First-principles data

1. Ca2Bi10O17 [P1]: r²SCAN+rVV10 bulk modulus 41 GPa
2. CsK2Sc9Te12 [P-3m1]: r²SCAN+rVV10 bulk modulus 45 GPa
3. BeHfN2 [P3m1]: GGA-PBEsol bulk modulus 210 GPa
4. YbSiO3 [C2/c]: r²SCAN bulk modulus 91 GPa
5. W2AlGeSi2 [Aem2]: r²SCAN bulk modulus 206 GPa
6. hafnium metal (Hf) [Fm-3m]: r²SCAN bulk modulus 103 GPa [experiment: Hf (hexagonal, P63/mmc): bulk modulus = 110 GPa]
7. Cm3NbO7 [C222_1]: r²SCAN bulk modulus 138 GPa
8. MnCu3As2 [P4mm]: r²SCAN bulk modulus 105 GPa
9. NiCuAs2 [P-3m1]: r²SCAN bulk modulus 123 GPa
10. Sr3GeSe3S [R3m]: r²SCAN+rVV10 bulk modulus 43 GPa
11. Mg3CdIn8S16 [P2/m]: r²SCAN+rVV10 bulk modulus 77 GPa
12. Ta2NbB6 [R-3m]: r²SCAN bulk modulus 296 GPa
13. Y4MgGeSi2 [I4/mcm]: r²SCAN bulk modulus 75 GPa
14. Lu3ScO6 [R-3]: r²SCAN bulk modulus 169 GPa
15. ordered TaSe0.25S1.75 [P-3m1]: r²SCAN+rVV10 bulk modulus 54 GPa
16. HfPt5Ga2 [I4/mmm]: r²SCAN bulk modulus 221 GPa
17. Cu2HgIn2S5 [Cm]: r²SCAN bulk modulus 69 GPa
18. CsSc5Zr2Te12 [C2/m]: r²SCAN+rVV10 bulk modulus 24 GPa
19. Li2Ca2MgSn2Te6 [R3m]: r²SCAN bulk modulus 33 GPa
20. KIn2VN4 [P3_121]: r²SCAN bulk modulus 120 GPa
21. InAsO4 [P2/c]: r²SCAN+rVV10 bulk modulus 201 GPa
22. Hf9Ta7N24 [P2]: r²SCAN bulk modulus 249 GPa
23. La2OTe2 [C2/m]: r²SCAN bulk modulus 40 GPa
24. SrLa8Zr7N16 [P-1]: r²SCAN bulk modulus 175 GPa
25. Ba2CuTaNb2O10 [P4/mmm]: r²SCAN bulk modulus 141 GPa
26. fluorite-type nickel disilicide: GGA-PBEsol bulk modulus 160 GPa
27. columbite-type zinc metavanadate: r²SCAN+rVV10 bulk modulus 170 GPa [experiment: ZnV2O6 (monoclinic ambient phase, C2/m): bulk modulus = 129 GPa (300 K, high-pressure synchrotron powder XRD)]
28. LuB2C2 [Pbam]: GGA-PBEsol bulk modulus 196 GPa
29. CsBi6Hf15N12 [P-31m]: r²SCAN bulk modulus 75 GPa
30. CaMgCdTe3 [Cc]: r²SCAN+rVV10 bulk modulus 35 GPa
31. MgB2C2 [P-31m]: GGA-PBEsol bulk modulus 156 GPa
32. lithium metagallate (LiGaO2) [P-3m1]: r²SCAN+rVV10 bulk modulus 134 GPa